First-principles data

Crystal & Space group & Functional & Result & measured \\
\hline
triclinic B$_4$Li$_3$NaO$_8$ & P1 & HSE06, on the structure from r2SCAN, of the electrons alone, at long wavelengths & HSE06 birefringence 0.137; refractive index n (HSE06) 1.527 & - \\
Th3N4 & R-3m & DFT-r2SCAN & cell volume per atom 17 Å^3/atom & volume = 16.96 Å³/atom (diffraction) \\
GeSi2O6 & C2 & DFT-r2SCAN & rigidity modulus 38 GPa; Young's modulus (Y) 88 GPa & - \\
hexagonal C$_6$SiSr$_2$Zn & P$\bar{6}$m2 & r2SCAN, from the optical spectrum & plasma frequency ω$_p$ of the free electrons 3.68 eV & - \\